Calculated properties

Task: estimate the DFT-r2SCAN result for the (221) facet of orthorhombic Pd3Bi (Pmma).
Answer: work function 4.52 eV

Task: estimate the HSEsol result for Zn15SnSi16As16P16 (C2).
Answer: formation energy -0.28 eV/atom

Task: estimate the r2SCAN+U result for a neutral O vacancy in Co2Si(P2O7)2 (C2/c).
Answer: change of the net moment by a vacancy 0.00 μB

Q: What does r2SCAN+rVV10 give for the (011) surface of TeSe (P1)?
A: The surface energy is 0.27 J/m2.

Q: What does r2SCAN+rVV10 give for the (0001) surface of 1T-HfSe2 (P-3m1)?
A: The semilocal electron affinity is 5.09 eV and the semilocal ionisation energy is 5.74 eV.

Q: What does DFT-HSE06 give for monoclinic Sn5Se4 (P21/c)?
A: The calculated least direct gap is 0.76 eV and the calculated band gap with spin-orbit coupling is 0.35 eV.

Experimentally, VCr2C2 (Cmcm) has a volume of 9.27 Å³/atom (diffraction).
Q: What does DFT-r2SCAN give for orthorhombic VCr2C2 (Cmcm)?
A: The volume is 9.6 Å³/atom.

Q: What does DFT-r2SCAN give for orthorhombic Ag2(NO3)I (P212121)?
A: The formation energy is -0.31 eV/atom.

Task: estimate the DFT-r2SCAN result for triclinic Li6Be3(BO3)4 (P-1).
Answer: volume that the loosest Li atom takes up 2.0 Å³ and change of the cell's net moment with one Li atom removed 0.99 μB

Q: What does DFT-r2SCAN give for clinopyroxene CaMnGe2O6?
A: The density is 4.52 g/cm³, the energy above competing phases is -4 meV/atom and the cohesive energy is 5.24 eV/atom.

Task: estimate the DFT-r2SCAN result for the (0001) facet of trigonal Nb2C (P-3m1) (remark: on (0001), with the saddle 0.56 eV below the gas).
Answer: barrier to splitting gaseous H2 in r2SCAN 0 eV

Experimentally, AgCd2GaS4 (Pmn21) has an optical gap of 2.15 eV (orthorhombic, 300 K).
Task: estimate the DFT-HSE06 result for AgCd2GaS4 (Pmn21).
Answer: calculated band gap 2.25 eV

Task: estimate the RPA, on RPBE's structures result for the (001) facet of orthorhombic MoGe2 (Pnma).
Answer: adsorption energy of CO in the RPA -1.04 eV

Q: What does r2SCAN+rVV10 give for hexagonal DyZnSn (P63/mmc)?
A: The formation energy is -0.71 eV/atom.

Task: estimate the r2SCAN+rVV10 result for the (10-13) surface of Nb2IrTe6 (P-31m) (remark: perhaps lowered by a distortion).
Answer: surface energy 0.27 J/m2

Task: estimate the r2SCAN+rVV10 result for monoclinic TiNb2C2 (C2/c).
Answer: formation energy -0.72 eV/atom

Task: estimate the r2SCAN+rVV10 result for monoclinic NiAsSe3 (C2/m).
Answer: bulk modulus 35 GPa

Q: What does r2SCAN+rVV10 give for monoclinic La5Bi2Sb2 (C2/m)?
A: The shear modulus is 25 GPa and the Young's modulus is 64 GPa.

Task: estimate the DFT-r2SCAN result for D023-ZrGa3 (I4/mmm).
Answer: density 7.32 g/cm³, energy above competing phases -40 meV/atom, cohesive energy 4.07 eV/atom and states at Fermi level 0.21 per eV per atom

Q: What does DFT-r2SCAN give for ZrFeIr (Imma)?
A: The volume is 15.9 Å³/atom.

Task: estimate the DFT-r2SCAN result for monoclinic CaMgGe2O6 (C2/c).
Answer: volume 11.9 Å³/atom

Q: What does DFT-r2SCAN give for orthorhombic TaIrSi (Pnma)?
A: The adsorption energy of F by r2SCAN is -1.982 eV.

Task: estimate the HSEsol result for tetragonal Al32GeSi15Te16 (P-4).
Answer: calculated band gap with spin-orbit coupling 1.35 eV, density 3.40 g/cm³ and energy above competing phases 39 meV/atom

Q: What does r2SCAN+rVV10, against HSE06's band edges give for the carbon interstitial in tetragonal BeGeSb2 (I-42d)?
A: The defect's donor level, below the conduction-band bottom is 0.40 eV, the defect's acceptor level, above the valence-band top is 0.11 eV and the defect's deepest level, from the nearer band edge is 0.11 eV.